With PBEsol, we obtain for B20 MnSi a magnetization M of 0.51 μ_B/atom. Experimentally, it has a saturation moment per atom of 0.2 μB (cubic B20, single crystal, SQUID magnetometry).

With PBEsol, we obtain for cubic Ni₄N a magnetization M of 0.29 μ_B/atom.

With optB86b-vdW, we obtain for Ba2ZrVS6 (P-3m1) a magnetization M of 0.05 μ_B/atom.

Calculations on HfRuCoNi (F-43m) (on the lattice of TiRuCoNi) with PBE+rVV10L yield a magnetization M of 0.64 μ_B/atom.